Calculations on Mo2Pt3Pd (Pmm2, #25) with r²SCAN yield a density of states within about 0.2 eV of the Fermi level of 0.587 states/eV per atom.
Calculations on WMo2Si6 (C222, #21) (ε = +2% along [100], all other strain components zero) with HSE (remark: doubtful: the step to a band edge, which was taken from another method's bands, may not hold here) yield a calculated smallest direct gap of 0.968 eV.
With GGA-PBE, we obtain for LaVO3 (Pnma, #62) (biaxially strained by -0.5% in the (001) plane) a lattice constant a of 5.566 Å, a lattice constant b of 7.844 Å, a lattice constant c of 5.574 Å, a density of 6.492 g/cm³, a mean distance to the nearest neighbour of 2.090 Å and a shortest distance from O to its first shell of neighbours of 2.009 Å. When LaVO3 (perovskite, Pnma) is measured, a = 7.842 Å (doubled cubic or pseudocubic cell, 8 ABX3 formulas, on the paper's own axes).
Calculations on WVO4 (I-4m2, #119) (5 GPa) with GGA-PBEsol yield a calculated band gap of 0.00 eV.
With PET-OMAD-S (machine-learned potential), we obtain for NiAuSn8 (C222, #21) (uniaxial strain ε = +1.5% along [001]) a volume of 23.6 Å³/atom.
Calculations on InGaAl2O6 (Cm) (+3% biaxial strain in the (010) plane) with GGA-PBEsol yield a hole mass (harmonic mean over directions) of 3.849 m_e, an energy relative to the unstrained cell of 18.78 meV/atom and a mean in-plane stress, positive in tension of 9.352 GPa.
With r²SCAN, we obtain for B2 NiAl (Pm-3m) (+2% uniaxial strain along [111]) a volume of 11.8 Å³/atom. In experiments on unstrained NiAl (Pm-3m), the volume is 11.96 Å³/atom (diffraction).
Calculations on perovskite TiFeO3 (biaxially strained by -1% in the (100) plane) with SevenNet-l3i5 (machine-learned potential) (remark: not the ground state) yield an energy relative to the unstrained cell of 1.629 meV/atom and a mean in-plane stress, positive in tension of -2.533 GPa.
Calculations on GaAlO3 (R32, #155) with GGA-PBEsol yield a volume of 9.2 Å³/atom.
Calculations on Dion–Jacobson layered perovskite CsLaNb2O7 (uniaxial strain ε = -2% along [100]) with r²SCAN yield a hole mass (harmonic mean over directions) of 1.488 m_e.
With PET-OMat-S (machine-learned potential), we obtain for alpha-Zr (P63/mmc) a bulk modulus of 89 GPa. Experimentally, it has a bulk modulus of 92 GPa (hcp (alpha), 300 K, XRD P-V-T data).
With GGA-PBE, we obtain for HfNb3Si4 (Pmmm, #47) (4 GPa) a density of states within about 0.2 eV of the Fermi level of 0.475 states/eV per atom.
Calculations on B20 MnSi (P213, #198) (ε = +3% along [110], all other strain components zero) with GGA-PBE (remark: doubtful) yield an energy relative to the unstrained cell of 11.55 meV/atom.
Calculations on rhombohedral Al4C3 (biaxially strained by +3% in the (0001) plane) with vdW-DF yield an energy relative to the unstrained cell of 25.08 meV/atom and a mean in-plane stress, positive in tension of 10.46 GPa.
With GGA-PBE, we obtain for cubic SrSnO3 (12 GPa) a Poisson's ratio (Hill average) of 0.274, a longitudinal speed of sound in a polycrystal of 7.197 km/s, a transverse speed of sound in a polycrystal of 4.019 km/s and an elastic Debye temperature of 567.7 K.
With vdW-DF-cx, we obtain for Ag3In3SnSb (Pmm2, #25) (uniaxial strain ε = +1.2% along [010]) a density of states within about 0.2 eV of the Fermi level of 0.370 states/eV per atom.
With PBE+U, we obtain for Dy6Gd4Si17 (Imm2, #44) a volume of 20.0 Å³/atom.
With PBE+D3(BJ), we obtain for α-LiFeO2-type LiInO2 (under biaxial strain of -3.6% in the (001) plane, other dimensions fixed) a calculated band gap of 2.13 eV. As measured, unstrained LiInO2 (tetragonal, I41/amd) has a band gap of 4.0 eV (powder, UV-vis diffuse reflectance).
With GGA-PBEsol, we obtain for Ba2BiTaO6 (Pmm2, #25) a lowest optical phonon at the zone centre (negative if imaginary) of 33.06 cm⁻¹, a mean electronic relative permittivity of 4.840 and a long-wavelength refractive index (mean over directions) of 2.200.
With DFT-LDA, we obtain for LiBiHf2O6 (Fm-3m, #225) a calculated band gap of 1.01 eV.
Calculations on Ba3ZrHf2O9 (Cmmm, #65) with MACE-MPA-0 (machine-learned potential) yield a formation energy of -3.48 eV/atom.
With DFT-LDA, we obtain for Ga2AlPAs2 (P3m1) an electron effective mass of 0.06 m_e.
With GGA-PBEsol, we obtain for ordered In0.5Al0.5As0.5P0.5 (Pmm2, #25) a density of 4.280 g/cm³, a mean distance to the nearest neighbour of 2.451 Å, a lattice constant a of 4.068 Å, a lattice constant b of 4.094 Å, a lattice constant c of 5.771 Å and a mean distance from the P site to its 4 nearest neighbours of 2.472 Å.
Calculations on ZrMoTe8 (P422, #89) with GGA-PBE yield a density of states within about 0.2 eV of the Fermi level of 0.323 states/eV per atom.
Calculations on RuNiTi2 (P4/mmm, #123) with GGA-PBEsol yield a density of states within about 0.2 eV of the Fermi level of 1.029 states/eV per atom and a mean Fermi velocity of 2.892 10⁵ m/s.
Calculations on PbGeH8 (Amm2) with rev-vdW-DF2 yield a formation energy of 0.24 eV/atom.
With MACE-MPA-0 (machine-learned potential), we obtain for Zr2WC3 (I4/mmm, #139) an elastic constant C44 of 181.7 GPa.
With MACE-MPA-0 (machine-learned potential), we obtain for La2CuAl (P4/mmm, #123) a volume of 25.7 Å³/atom.
With GGA-PBE, we obtain for MnFe2Pt2Ni7 (Pmmm) (-1% uniaxial strain along [001]) a density of states within about 0.4 eV of the Fermi level of 0.873 states/eV per atom, a spin polarisation near the Fermi level of -36.83 %, a largest spin moment on one atom of 3.509 μB, an energy relative to the unstrained cell of 0.521 meV/atom and a uniaxial stress, positive in tension of -1.481 GPa.
Calculations on ordered Ba0.5Sr0.5ZrO3 (Imm2, #44) (uniaxial strain ε = -1.2% along [001]) with GGA-PBE yield a calculated smallest direct gap of 3.587 eV.
Calculations on LaAuAl3 (I4mm, #107) with r²SCAN+rVV10 yield a volume of 20.6 Å³/atom.
Calculations on TaSnPt2S8 (P2/m, #10) (lattice fixed to that of TaSnPt2Se8) with vdW-DF-C09 yield a density of states within about 0.4 eV of the Fermi level of 0.478 states/eV per atom.